Calculated properties

When Al₂Hf₃Ti₃ (#47) is calculated with DFT (r2SCAN), the atomic volume is 18.4 A^3/atom.
We ran hybrid DFT (HSE06) on CsMnScS3 (Cmcm) and found that its calculated electronic band gap is 2.78 eV.
When Ba₃Bi₄Sc₂ (#12) is calculated with r2SCAN+rVV10 shifted to the HSE06 gap, the refractive index at 589 nm in a direction 18° from the a axis is 3.30, the RI at 589 nm (14° from the c axis) is 3.47 and the b-axis refractive index at 589 nm is 3.77.
When AuF (#11) is calculated with r2SCAN+rVV10, the Fermi-level density of states g(EF) in the presence of SOC is 0.06 per eV per atom.
When Au₂FePd₂ (#139) is calculated with DFT (r2SCAN), the imaginary part of the interband dielectric function at 3 eV is 11 and the imaginary part of the interband dielectric function at 5 eV is 5.0.
In the lab, FeGaO3 (Pna21) shows a saturation moment per atom of 0.09 μB (orthorhombic Pc2_1n, ceramic, 5 K, vibrating sample magnetometry). When orthorhombic FeGaO₃ is calculated with r2SCAN+U, the total magnetic moment per atom is 0.00 μ_B/atom.
We ran r2SCAN+rVV10 on Ba4PSe2Br (P2/m) and found that its average partial charge on barium by Bader partitioning is 1.41 e, its average partial charge on phosphorus by Bader partitioning is -1.91 e, its average partial charge on selenium by Bader partitioning is -1.44 e and its average partial charge on bromine by Bader partitioning is -0.83 e.
We ran DFT (r2SCAN) on MgPuRhRu (#216) and found that its magnetization is 0.71 T and its DOS spin polarization at EF is 74 %.
When Y2CuZn (P4/mmm) is calculated with DFT (r2SCAN), the ħω_p is 4.17 eV, the Fermi-surface rms average of vF is 4.88 ×10⁵ m/s, the ρλ is 14.3 ×10⁻¹⁶ Ω m², the minimum plasma energy ħω_p is 3.99 eV, the ωp,max is 4.50 eV and the ρλ product along the best axis is 12.0 ×10⁻¹⁶ Ω m².
We ran DFT (r2SCAN) on AsKMoO₆ (#62) and found that its effective mass of electrons is 3.00 m₀.
When CrS₂Se₄W₂ (#7) is calculated with r2SCAN+rVV10 (remark: metallic, and in good metals electrons carry most of the heat), the bulk-to-shear modulus ratio is 1.44, the vl is 3.58 km s⁻¹, the S-wave velocity VS is 2.15 km s⁻¹, the mean sound speed is 2.38 km s⁻¹, the Debye temperature is 264 K and the lower limit of lattice thermal conductivity is 0.61 W m⁻¹ K⁻¹.
We ran DFT (r2SCAN) on Ba₃Ge₂Si₂ (#12) and found that its unscreened free-carrier plasma energy ħω_p is 2.26 eV, its minimum unscreened ħω_p over polarizations is 1.34 eV, its lowest plasmon energy ħω_pl is 10.94 eV, its absorptance averaged over the solar spectrum in the opaque limit is 56 %, its visible light transmission (VLT) through a 10 nm film is 42 % and its hyperbolic window width is 0.00 eV.
When Co₂PSb (#59) is calculated with DFT (r2SCAN), the formation energy from the elements is -0.24 eV/atom.
We ran DFT (r2SCAN) on Mn₃Na₄NbS₈ (#166) and found that its atomic volume is 19.1 A^3/atom.
We ran r2SCAN+rVV10 on C₁₅H₉F₉Sn (#2) and found that its average partial charge on tin by Bader partitioning is 1.65 e, its average partial charge on carbon by Bader partitioning is 0.27 e, its average partial charge on hydrogen by Bader partitioning is 0.03 e and its average partial charge on fluorine by Bader partitioning is -0.67 e.
We ran r2SCAN+U on CaO₆TaW (#102) and found that its bulk elastic modulus is 187 GPa.
When PaPb₂Rb₂S₆ (#12) is calculated with r2SCAN+rVV10, the ħω_p is 1.79 eV, the Fermi-surface rms average of vF is 2.73 ×10⁵ m/s, the ρλ is 44.3 ×10⁻¹⁶ Ω m², the minimum plasma energy ħω_p is 0.21 eV, the ωp,max is 2.38 eV and the ρλ product along the best axis is 26.1 ×10⁻¹⁶ Ω m².
We ran DFT (r2SCAN) on LaRuPN (P4/nmm) and found that its 5d orbital population per La atom (occupied states) is 1.7, its lanthanum 5d band centre (filled states only, Fermi level at zero) is -3.51 eV, its 4f orbital population per La atom (occupied states) is 0.2, its lanthanum 4f band centre (filled states only, Fermi level at zero) is -2.65 eV, its 4d orbital population per Ru atom (occupied states) is 7.5 and its ruthenium 4d band centre (filled states only, Fermi level at zero) is -3.11 eV.
We ran DFT (r2SCAN) on Mg2Pt3In (P-3m1) and found that its DOS at the Fermi level is 0.37 per eV per atom.
We ran DFT (r2SCAN) on B₂Nb₂V (#127) and found that its V NQCC (absolute value) is 1.61 MHz, its highest NQR transition frequency for V is 0.345 MHz and its Vzz at the B nucleus is -0.04 ×10²¹ V/m².
We ran DFT (r2SCAN) on the 193Ir Mössbauer spectrum of FeIr2 (P-3m1) and found that its iridium isomer shift referenced to metallic iridium is 0.33 mm/s.
We ran DFT (r2SCAN) on Ba3Ag9Al2 (Immm) and found that its absorption cross section per particle volume (C_abs/V) for a small sphere immersed in water, 400 to 700 nm is 32 μm²/μm³ and its absorption cross section per particle volume (C_abs/V) for a small sphere immersed in water, 700 to 1350 nm is 5.6 μm²/μm³.
We ran DFT (r2SCAN) on LaSn (#63) and found that its average interband contribution to Im(ε) in the 800–2500 nm range is 17.
We ran DFT (r2SCAN) on CuLa₄Sn₈ (#25) and found that its 44 component of the elastic stiffness tensor in Voigt notation is 39.2 GPa, its 55 component of the elastic stiffness tensor in Voigt notation is 39.7 GPa and its 66 component of the elastic stiffness tensor in Voigt notation is 49.7 GPa.